When zinc selenide (ZnSe) (Fm-3m) is calculated with DFT (PBE), the volume is 19.5 Å³/atom. In experiments on ZnSe (F-43m), the volume is 22.76 Å³/atom (diffraction).
When PdNi3Si4 (Pm) (+2.4% uniaxial strain along [001]) is calculated with GFN1-xTB (tight binding) (remark: doubtful: it relaxed to a cell whose proportions differ from the given one's by over 8%), the volume is 14.5 Å³/atom.
When zirconium hafnium carbide (Zr2HfC3) (P-3m1) is calculated with DFT (PBE), the volume is 12.9 Å³/atom.
When lead iron niobium oxide (Pb2FeNbO6) (Pmm2) (ferromagnetic (100) sheets with alternating magnetization) is calculated with DFT (PBEsol), the volume is 13.2 Å³/atom.
We ran MACE-MPA-0 (machine-learned potential) on molybdenum zirconium nitride (Mo3Zr2N5) (R-3m) and found that its volume is 11.3 Å³/atom.
When calcio-olivine (Ca2SiO4) is calculated with DFT (PBEsol), the volume is 13.6 Å³/atom. Experimentally, it has a volume of 14.02 Å³/atom (diffraction).
When lead manganese niobium oxide (Pb2MnNbO6) (P2_1/m) is calculated with PBE+U, the volume is 13.5 Å³/atom.
When lead ruthenium selenide (PbRuSe4) (Cmmm) is calculated with vdW-DF-cx, the volume is 26.7 Å³/atom.
When ordered Mg0.5Zn0.5Te (P3m1) is calculated with PBE+U, the volume is 31.8 Å³/atom.
We ran MACE-MPA-0+D3(BJ) (machine-learned potential) on ordered Zr0.75Ti0.25O2 (Amm2) and found that its volume is 11.2 Å³/atom.
When tetragonal AgInS2 ((110) biaxial strain, ε = -2%) is calculated with DFT (PBEsol), the volume is 23.4 Å³/atom. In the lab, unstrained AgInS2 (I-42d) shows a volume of 24.16 Å³/atom (diffraction).
When ordered ZnSe0.5Te0.5 (R3m) is calculated with PET-OMat-S (machine-learned potential), the volume is 26.6 Å³/atom.